Computed values

* ferruccite (sodium tetrafluoroborate), external pressure of 4.5 GPa: DFT-HSE06 lattice parameter a 6.584 Å, lattice constant b 5.946 Å, unit cell dimension c 6.608 Å, theoretical density 2.819 g/cm³, ⟨d<sub>NN</sub>⟩ 1.529 Å, smallest first-neighbour distance of fluorine 1.391 Å; vs experiment: NaBF4 (Cmcm): a = 6.842, b = 6.272, c = 6.795 Å (293 K, synchrotron powder XRD, on the paper's own axes); NaBF4 (Cmcm) at ambient pressure: density 2.47 g/cm³ (293.15 K)
* rhombohedral ordered Ba<sub>0.5</sub>Ca<sub>0.5</sub> [R-3m, No. 166]: DFT-r2SCAN lattice parameter a 4.186 Å, unit cell dimension c 20.92 Å, theoretical density 2.784 g/cm³, ⟨d<sub>NN</sub>⟩ 4.186 Å